First-principles data

Task: estimate the MACE-MPA-0 (machine-learned potential) result for ZrHf2Pb3O9 (No. 156).
Answer: volume 14.9 Å³/atom

Q: What does HISS give for SnGeSi6 (No. 6)?
A: The volume is 21.7 Å³/atom.

Task: estimate the r2SCAN+rVV10 result for Ni3Al (trinickel aluminide) (No. 225).
Answer: volume 10.9 Å³/atom

Q: What does GGA-PBEsol give for CuScSi (No. 194)?
A: The volume is 15.4 Å³/atom.

Q: What does r²SCAN give for GaInAg2Se4 (No. 121)?
A: The volume is 26.4 Å³/atom.

Q: What does PET-OMAD-S (machine-learned potential) give for Sc3Y2N5 (Immm)?
A: The volume is 12.4 Å³/atom.

In the lab, unstrained RhV (P4/mmm) shows a volume of 13.58 Å³/atom (diffraction).
Task: estimate the SevenNet-0 (machine-learned potential) result for RhV (No. 65) (ε_biax = +4.5% in the (100) plane).
Answer: volume 14.2 Å³/atom

Q: What does HSE06 give for WYbO4 (No. 65)?
A: The volume is 13.1 Å³/atom.

Task: estimate the GGA-PBEsol result for Al3RhRu2 (No. 65).
Answer: volume 13.1 Å³/atom

Q: What does PET-OMAD-S (machine-learned potential) give for ZnAlBO4 (I-4)?
A: The volume is 10.1 Å³/atom.

Q: What does PET-MAD-S 1.6 (machine-learned potential) give for InMgF6 (No. 225)?
A: The volume is 16.4 Å³/atom.

Q: What does GGA-PBEsol give for Fr5HF4 (No. 87)?
A: The volume is 28.9 Å³/atom.